SrCaS₂ (R3̄m) by r2SCAN -> calculated smallest direct band-gap energy E_g,dir 3.48 eV
bismuth(III) selenide (Imm2) by rev-vdW-DF2 -> calculated smallest direct band-gap energy E_g,dir 0.51 eV; vs experiment: Bi2Se3 (tetradymite, R-3m): band gap 0.27 eV (298 K)
ScAlSe₃ (Ama2) by HSE06+D3 -> calculated smallest direct band-gap energy E_g,dir 2.32 eV, calculated density 4.13 g cm⁻³, energy relative to competing phases 47 meV atom⁻¹
SnGeSi₂H₂ (P3m1) by r2SCAN+rVV10 -> calculated smallest direct band-gap energy E_g,dir 0.66 eV
Li₃CuTiSe₄ (P4̄2m) by HSE06 -> calculated smallest direct band-gap energy E_g,dir 2.84 eV
K₄P₂S₆ (C2/m) by HSE06 -> calculated smallest direct band-gap energy E_g,dir 4.18 eV
Na2CdSnO4 (P2/m) by HSE06 -> calculated smallest direct band-gap energy E_g,dir 2.84 eV
copper iodide (Cmcm) by HSE06 -> calculated smallest direct band-gap energy E_g,dir 2.99 eV; vs experiment: CuI (sphalerite, F-43m): band gap 2.95 eV (298 K, direct)
Cs₃LaF₆ (R3̄) by HSE06 -> calculated smallest direct band-gap energy E_g,dir 7.76 eV
BiTaOF₆ (Cmme) by HSE06 -> calculated smallest direct band-gap energy E_g,dir 4.83 eV, calculated energy gap including spin-orbit interaction 4.38 eV
Cs₃TlBr₄ (Pmmm) by r2SCAN+rVV10 -> calculated smallest direct band-gap energy E_g,dir 3.83 eV
In₂O₂(CO₃) (Cmcm) by HSE06 -> calculated smallest direct band-gap energy E_g,dir 3.87 eV, calculated density 6.04 g cm⁻³, energy relative to competing phases 92 meV atom⁻¹
KCuO (Cmcm) by HSE06 -> calculated smallest direct band-gap energy E_g,dir 2.56 eV, calculated density 2.98 g cm⁻³; vs experiment: KCuO (KAgO type, I-4m2): density 3.32 g/cm³ (X-ray density)
TlCa₂SbTe₄ (Cmmm) by HSE06 -> calculated smallest direct band-gap energy E_g,dir 0.72 eV
BiBr2F (Pmmn) by HSE06+D3 -> calculated smallest direct band-gap energy E_g,dir 3.40 eV, calculated density 6.31 g cm⁻³, energy relative to competing phases 54 meV atom⁻¹
CdZnGe₂O₆ (R3) by HSE06 -> calculated smallest direct band-gap energy E_g,dir 3.94 eV
Tl₄PbTe₃ (I4/mcm) by r2SCAN+rVV10 -> calculated smallest direct band-gap energy E_g,dir 0.38 eV; vs experiment: band gap 0.19 eV (tetragonal, single crystal, ellipsometry / UV-vis diffuse reflectance)
silver(I) telluride (Cmcm) by HSE06 -> calculated smallest direct band-gap energy E_g,dir 1.20 eV, calculated energy gap including spin-orbit interaction 1.19 eV, calculated density 6.70 g cm⁻³, energy relative to competing phases 26 meV atom⁻¹; vs experiment: Ag2Te (P21/c): band gap 0.05 eV; Ag2Te (hessite, P21/c): density 8.4 g/cm³
TlBa₂BiS₄ (Cmmm) by HSE06 -> calculated smallest direct band-gap energy E_g,dir 1.58 eV
OsSeS (Pmn21) by r2SCAN -> calculated smallest direct band-gap energy E_g,dir 0.77 eV
orthorhombic beryllium silicon nitride (Pna2₁) by HSE06 -> calculated smallest direct band-gap energy E_g,dir 6.63 eV
Mg₂(CO₃)I₂ (P321) by HSE06 -> calculated smallest direct band-gap energy E_g,dir 4.40 eV
Tl₂HgBr₄ (Pbam) by HSE06 -> calculated smallest direct band-gap energy E_g,dir 2.65 eV
Pb₄SBr₆ (Imm2) by r2SCAN+rVV10 -> calculated smallest direct band-gap energy E_g,dir 2.56 eV